Simulation summary

* anatase TiO2 in I41/amd: PBEsol volume per atom 11 Å3/atom; vs lab value: volume = 11.35 Å³/atom (298 K, diffraction)
* ScAlN2 in P3m1, +1.5% uniaxial strain along [0001]: SevenNet-l3i5+D3(BJ) (machine-learned potential) strain energy 1.085 meV per atom, uniaxial stress (tension positive) 1.970 GPa